crystal; space group; case; theory; remark; formation enthalpy [eV atom⁻¹]; measured
CuY3N; Pm-3m; -; HSE06; -; -0.69; -
ordered RbTa0.5Nb0.5O3; R3m; -; PBEsol; -; -2.63; -
BaTiAs2O8; C2/m; -; PBEsol; -; -2.16; -
Ta2Ru2CN; Pm; -; HSE06; -; -0.29; -
Au3Ag3Al2; P-62m; -; LDA; doubtful: it includes the strain energy of another functional's geometry; -0.24; -
CsInS2; R-3m; -; PBEsol; -; -0.91; -
Cu2CdPbS4; I-42m; -; r2SCAN; -; -0.45; -
Ni5SiP; P4/mmm; -; r2SCAN; -; -0.50; -
MgBr2; R-3m; -; rVV10; -; -1.78; MgBr2 (P-3m1): formation enthalpy = -524.2 kJ/mol (powder, 298 K, solution calorimetry)
Lu2Al2GaN5; R-3m; -; SevenNet-l3i5 (machine-learned potential); -; -1.15; -
Mg2In2O5; R3m; -; r2SCAN; -; -2.22; -
AgIn2NiBiSb; C2; -; MACE-MPA-0 (machine-learned potential); -; 0.06; -
YLuH4; P4/nmm; (2+2) SL; optB88-vdW; -; -0.76; -
SrCaPt2Zn; Imm2; -; PET-OMat-S (machine-learned potential); -; -0.83; -
SrZrO3; Pnma; -; PBEsol; -; -3.38; formation enthalpy = -1767.3 kJ/mol (298 K)
ordered NbOI0.5Br1.5; P1; -; PBEsol; doubtful: it includes the strain energy of another functional's geometry; -1.65; -
Cr2Mn3Al; P4/mmm; -; PBEsol; -; -0.16; -
NbTi3CN3; P3m1; -; PBEsol; -; -1.20; -
Al4NPSb2; Pm; -; HSE06; doubtful: it includes the strain energy of another functional's geometry; -0.40; -
La2FeAlO6; I4/m; -; PBEsol; not the ground state; -2.89; -
GeZr2O6; Cm; -; BLYP; doubtful: it includes the strain energy of another functional's geometry; -2.79; -
TaMoRu3Rh3; P-6m2; -; HSE06; doubtful: it includes the strain energy of another functional's geometry; -0.38; -
ordered K0.5Na0.5MgAs; P4mm; -; r2SCAN; -; -0.81; -
VIr2Rh; P4/mmm; -; optB88-vdW; -; -0.46; -
CoPtB2; Amm2; -; WC; doubtful: it includes the strain energy of another functional's geometry; -0.13; -
Sn3TeS3Se2; P3m1; -; vdW-DF2; -; -0.26; -
CrN2; P63/mmc; -; SOGGA11; -; -0.19; -
Na2PbCdCl6; R3; -; SevenNet-l3i5 (machine-learned potential); -; -1.43; -
LaIrSn3; I4mm; -; rMS-RPBEl; -; -0.63; -
Sr2CdO3; Imm2; -; HSE06; -; -2.17; -
ordered Hf0.25Ti0.75Zn; I4/mmm; -; SevenNet-l3i5 (machine-learned potential); doubtful: it relaxed to a cell whose proportions differ from the given one's by over 8%; -0.21; -
MgAcSnBr; R-3m; -; r2SCAN+D3(BJ); -; -1.25; -